First-principles data

At the DFT-r2SCAN level, ordered W<sub>1.5</sub>Mo<sub>3.5</sub>Ta [Immm, No. 71] shows a theoretical density of 13.69 g cm⁻³, an average nearest-neighbor distance of 2.738 Å, an a of 4.495 Å, a b of 6.356 Å, a c-axis length of 13.46 Å and an average nearest-neighbor distance around Mo (CN = 8) of 2.749 Å.
At the r2SCAN+D3(BJ) level, Bi2OTe2 [C2/m] shows a theoretical density of 7.825 g cm⁻³, an average nearest-neighbor distance of 2.600 Å, an a of 12.19 Å, a b of 4.332 Å, a c-axis length of 11.41 Å and a β (conventional cell) of 103.8 degrees.
At the DFT-HSE06 level, GaLiCl<sub>4</sub> [I-4, No. 82] shows a theoretical density of 2.068 g cm⁻³, an average nearest-neighbor distance of 2.222 Å, a c-axis length of 9.959 Å and a mean Li-site bond distance (CN = 4) of 2.389 Å.
At the r2SCAN+rVV10 level, FeC<sub>2</sub>N<sub>2</sub>SeS [Cm, No. 8] (remark: not the ground state) shows a theoretical density of 3.007 g cm⁻³, an average nearest-neighbor distance of 1.442 Å, an a of 10.66 Å, a b of 3.763 Å, a c-axis length of 6.155 Å and a β (conventional cell) of 101.9 degrees.
According to DFT-HSE06, ScLa<sub>5</sub>O<sub>9</sub> [Cm, No. 8] has a theoretical density of 6.138 g cm⁻³, an average nearest-neighbor distance of 2.259 Å, an a of 13.60 Å, a b of 3.964 Å, a c-axis length of 9.325 Å and a β (conventional cell) of 108.0 degrees.
At the DFT-r2SCAN level, In<sub>2</sub>Al<sub>2</sub>P<sub>3</sub>Bi [Amm2, No. 38] shows a theoretical density of 4.739 g cm⁻³, an average nearest-neighbor distance of 2.482 Å, an a of 4.179 Å, a b of 8.290 Å, a c-axis length of 11.84 Å and a mean Bi-site bond distance (CN = 4) of 2.700 Å.
At the DFT-PBEsol level, Hg<sub>3</sub>CdH<sub>4</sub>Br<sub>4</sub> [P1, No. 1] shows a theoretical density of 5.247 g cm⁻³, an average nearest-neighbor distance of 2.026 Å, an a of 4.007 Å, a b of 6.952 Å, a c-axis length of 12.33 Å and an average nearest-neighbor distance around Hg (CN = 4) of 2.783 Å.
According to DFT-r2SCAN, K<sub>2</sub>Sb<sub>2</sub>STe<sub>2</sub>Se [P1, No. 1] has a theoretical density of 3.884 g cm⁻³, an average nearest-neighbor distance of 2.790 Å, an a of 6.630 Å, a b of 6.769 Å, a c-axis length of 7.428 Å and a mean K-site bond distance (CN = 5) of 3.403 Å.
According to DFT-r2SCAN, L12 Pd<sub>3</sub>Pt ((001)-plane biaxial strain: -2%) has a theoretical density of 14.42 g cm⁻³, an average nearest-neighbor distance of 2.711 Å, a distance from palladium to the closest atom in its first coordination shell of 2.711 Å, a maximum first-shell bond length around palladium of 2.781 Å and a relative change in the (001) interplanar spacing of 2.972 %.
At the DFT-r2SCAN level, ordered Mg<sub>0.25</sub>Zn<sub>0.75</sub>Te [P-43m, No. 215] ((110)-plane biaxial strain: +3%) shows a theoretical density of 4.887 g cm⁻³, an average nearest-neighbor distance of 2.693 Å, a distance from magnesium to the closest atom in its first coordination shell of 2.787 Å, a maximum first-shell bond length around magnesium of 2.816 Å and a relative change in the (110) interplanar spacing of -2.004 %.
At the DFT-HSE06 level, Zn<sub>2</sub>PbSnSeTe<sub>3</sub> [Pm, No. 6] shows a theoretical density of 6.069 g cm⁻³, an average nearest-neighbor distance of 2.697 Å, an a of 7.384 Å, a b of 4.260 Å, a c-axis length of 8.347 Å and a β (conventional cell) of 106.9 degrees.
At the DFT-r2SCAN level, CdTe [P6<sub>3</sub>/mmc, No. 194] shows a theoretical density of 6.971 g cm⁻³, an average nearest-neighbor distance of 3.058 Å, an a of 4.319 Å, a c-axis length of 7.078 Å and a mean Cd-site bond distance (CN = 6) of 3.058 Å. As measured, CdTe (F-43m) has a density of 5.85 g/cm³ (300 K).
According to r2SCAN+D3(BJ), WMoSeS<sub>3</sub> [Cm, No. 8] has a theoretical density of 6.776 g cm⁻³, an average nearest-neighbor distance of 2.421 Å, an a of 25.75 Å, a b of 3.200 Å, a c-axis length of 5.538 Å and a β (conventional cell) of 102.3 degrees.
According to DFT-r2SCAN, Au<sub>6</sub>ZrSc [P4/mmm, No. 123] has a theoretical density of 14.73 g cm⁻³, an average nearest-neighbor distance of 2.961 Å, an a of 5.991 Å, a c-axis length of 4.139 Å and a mean Au-site bond distance (CN = 12) of 2.973 Å.
At the DFT-r2SCAN level, RhRu3 [P63/mmc] shows a theoretical density of 12.46 g cm⁻³, an average nearest-neighbor distance of 2.645 Å, an a of 5.408 Å, a c-axis length of 4.273 Å and a mean Rh-site bond distance (CN = 12) of 2.676 Å.
At the DFT-r2SCAN level, Mo<sub>2</sub>W [Cmme, No. 67] shows a theoretical density of 13.22 g cm⁻³, an average nearest-neighbor distance of 2.727 Å, an a of 3.158 Å, a b of 4.474 Å, a c-axis length of 13.36 Å and a mean W-site bond distance (CN = 14) of 2.919 Å.
At the DFT-HSE06 level, RbLuO<sub>2</sub> [R-3m, No. 166] shows a theoretical density of 6.473 g cm⁻³, an average nearest-neighbor distance of 2.341 Å, an a of 3.449 Å, a c-axis length of 21.84 Å and a mean Rb-site bond distance (CN = 2) of 2.540 Å. In the lab, it shows a density of 7.6 g/cm³ and a = 3.4, c = 19.15 Å (diffraction).
At the DFT-PBEsol level, Mg3SSe2 [Immm] shows a theoretical density of 3.784 g cm⁻³, an average nearest-neighbor distance of 2.646 Å, an a of 3.784 Å, a b of 5.362 Å, a c-axis length of 11.37 Å and a mean Mg-site bond distance (CN = 6) of 2.680 Å.
According to DFT-PBEsol, CoHfP [P-6m2, No. 187] has a theoretical density of 10.65 g cm⁻³, an average nearest-neighbor distance of 2.366 Å, an a of 3.754 Å, a c-axis length of 3.430 Å and a mean Co-site bond distance (CN = 3) of 2.167 Å.
At the DFT-r2SCAN level, TaAlBa<sub>2</sub>O<sub>6</sub> [Fm-3m, No. 225] shows a theoretical density of 7.580 g cm⁻³, an average nearest-neighbor distance of 2.149 Å, an a of 7.974 Å and a mean Al-site bond distance (CN = 6) of 1.977 Å.
According to DFT-HSE06, Li2HgBr2I2 [P1] has a theoretical density of 4.373 g cm⁻³, an average nearest-neighbor distance of 2.615 Å, an a of 6.085 Å, a b of 6.204 Å, a c-axis length of 7.551 Å and a mean Li-site bond distance (CN = 4) of 2.666 Å.
At the DFT-r2SCAN level, AuSb2 [Pnnm] shows a theoretical density of 9.187 g cm⁻³, an average nearest-neighbor distance of 2.777 Å, an a of 5.452 Å, a b of 6.763 Å, a c-axis length of 4.319 Å and a mean Au-site bond distance (CN = 6) of 2.793 Å. Experimentally, AuSb2 (aurostibite, Pa-3) has a density of 9.91 g/cm³ (calculated from X-ray cell).
According to DFT-r2SCAN, Ru<sub>3</sub>YLa<sub>2</sub>Si<sub>6</sub> [C2/m, No. 12] has a theoretical density of 6.160 g cm⁻³, an average nearest-neighbor distance of 2.588 Å, an a of 7.062 Å, a b of 12.22 Å, a c-axis length of 5.741 Å and a β (conventional cell) of 114.2 degrees.
At the DFT-PBEsol level, SnHg2TeSSe [P21] (at 1 GPa) shows a theoretical density of 7.617 g cm⁻³, an average nearest-neighbor distance of 2.627 Å, a distance from sulfur to the closest atom in its first coordination shell of 2.549 Å and a ΔV/V<sub>0</sub> of -8.541 %.
According to DFT-r2SCAN, SnMgP<sub>2</sub> [I-42d, No. 122] has a theoretical density of 3.401 g cm⁻³, an average nearest-neighbor distance of 2.527 Å, an a of 5.900 Å, a c-axis length of 11.50 Å and a mean Mg-site bond distance (CN = 4) of 2.546 Å.
According to DFT-r2SCAN, BaFCl [P-6m2] has a theoretical density of 4.299 g cm⁻³, an average nearest-neighbor distance of 2.808 Å, an a of 4.374 Å, a c-axis length of 4.471 Å and a mean Cl-site bond distance (CN = 12) of 3.373 Å. Measurements on BaFCl (phase not stated) find a density of 4.51 g/cm³ (291 K, tetragonal).
At the DFT-r2SCAN level, GaYH<sub>6</sub> [R-3m, No. 166] shows a theoretical density of 4.001 g cm⁻³, an average nearest-neighbor distance of 1.797 Å, an a of 4.290 Å, a c-axis length of 12.87 Å and a mean Ga-site bond distance (CN = 6) of 1.712 Å.
At the DFT-r2SCAN level, ScGa3Al4N8 [P3m1] shows a theoretical density of 4.373 g cm⁻³, an average nearest-neighbor distance of 1.915 Å, an a of 3.176 Å, a c-axis length of 20.60 Å and a mean Sc-site bond distance (CN = 4) of 2.038 Å.
According to DFT-r2SCAN, Ga4PN2Sb [R3m] has a theoretical density of 5.436 g cm⁻³, an average nearest-neighbor distance of 2.159 Å, an a of 3.265 Å, a c-axis length of 45.63 Å and a mean N-site bond distance (CN = 4) of 1.979 Å.
At the DFT-r2SCAN level, ZrCuGaAl [Pmmm] shows a theoretical density of 6.497 g cm⁻³, an average nearest-neighbor distance of 2.805 Å, an a of 3.967 Å, a b of 3.968 Å, a c-axis length of 4.083 Å and a mean Zr-site bond distance (CN = 12) of 2.833 Å.
At the DFT-r2SCAN level, BiAgO<sub>3</sub> [C2/m, No. 12] shows a theoretical density of 7.900 g cm⁻³, an average nearest-neighbor distance of 2.166 Å, an a of 5.733 Å, a b of 9.815 Å, a c-axis length of 6.081 Å and a β (conventional cell) of 116.3 degrees. When BiAgO3 (ilmenite-type, R-3) is measured, the density is 8.18 g/cm³ (296 K, from unit cell, neutron powder diffraction).
At the DFT-r2SCAN level, SnO<sub>2</sub> [P1, No. 1] shows a theoretical density of 3.035 g cm⁻³, an average nearest-neighbor distance of 1.941 Å, an a of 5.788 Å, a b of 8.307 Å, a c-axis length of 8.353 Å and a mean Sn-site bond distance (CN = 4) of 1.946 Å. When SnO2 (cassiterite, P42/mnm) is measured, the density is 6.95 g/cm³ (single crystal).